First-principles data

compound; symmetry; system; observed; method; result
ordered LiCl0.6Br0.4; R-3m, rhombohedral; -; -; HSE06@PBE; "calculated max. energy gap near E_F 6.587 eV; calculated energy gap between occupied and unoccupied states 6.587 eV"
Ge5Si; Cm; B substituting for Ge (next to 2 Ge and 2 Si), under +1% of biaxial strain in the (001) plane, 1 in 25; -; LAK; "calculated max. energy gap near E_F 0.656 eV; calculated energy gap between occupied and unoccupied states 0.000 eV"
ordered Mg0.4Zn0.6O; R3m, rhombohedral; substitutional Cd impurity at the Zn site (site 2 of 3), 1-in-9 replacement; Mg0.4Zn0.6O (alloy, wurtzite, P63mc): optical gap 4.35 eV (film, 298 K, approximate, excitonic absorption edge, barrier layers, optical transmittance); HSE06@PBE; "calculated max. energy gap near E_F 2.654 eV; calculated energy gap between occupied and unoccupied states 2.654 eV"
trigonal K1.5Na0.5SeO4; -; substitutional Nb impurity at the Se site, 1-in-6 replacement; -; HSEsol; "calculated max. energy gap near E_F 5.074 eV; calculated energy gap between occupied and unoccupied states 0.000 eV; total magnetization of the cell 1 μ_B; maximum atom-resolved spin moment 0.550 μ_B"
ordered ZnS0.5Se0.5; R3m, rhombohedral; -; -; PBE+D3(BJ); "calculated max. energy gap near E_F 1.798 eV; calculated energy gap between occupied and unoccupied states 1.798 eV"
KNa2AsO4; I-42m, tetragonal; substitutional Sn impurity at the As site, 1-in-4 replacement; -; PBEsol0; "calculated max. energy gap near E_F 4.238 eV; calculated energy gap between occupied and unoccupied states 0.000 eV; total magnetization of the cell 1 μ_B; maximum atom-resolved spin moment 0.231 μ_B"
ordered In0.5Al0.5Sb; P-4m2, tetragonal; -; -; PBEsol; "calculated max. energy gap near E_F 0.487 eV; calculated energy gap between occupied and unoccupied states 0.487 eV"
HfGeTi2O8; P3, trigonal; substitutional N impurity at the O site (next to 1 Hf and 1 Ti), N doping level: 12.5%; -; LAK; calculated max. energy gap near E_F 2.842 eV
ordered In0.5Ga1.5O3; R3, rhombohedral; substitutional Cd impurity at the Ga site (site 2 of 3), 1-in-12 replacement; In0.5Ga1.5O3 (alloy, monoclinic beta-Ga2O3 type (dominant), C2/m): band gap 4.55 eV (film); LDA; "calculated max. energy gap near E_F 2.005 eV; calculated energy gap between occupied and unoccupied states 0.000 eV"
GaAlSb2; P-4m2; Si substituting for Ga, 1 in 8; -; PW91; "calculated max. energy gap near E_F 0.354 eV; calculated energy gap between occupied and unoccupied states 0.000 eV"
β-Si3N4; -; -; Si3N4 (amorphous): band gap 5.0 eV (approximate value); r2SCAN; "calculated max. energy gap near E_F 5.049 eV; calculated energy gap between occupied and unoccupied states 5.049 eV"
MgAl2H8; -; neutral Al vacancy in a sheet, 44-atom cell; -; HSE06@PBE; "calculated max. energy gap near E_F 2.841 eV; calculated energy gap between occupied and unoccupied states 2.841 eV; total magnetization of the cell 3 μ_B; maximum atom-resolved spin moment 0.258 μ_B"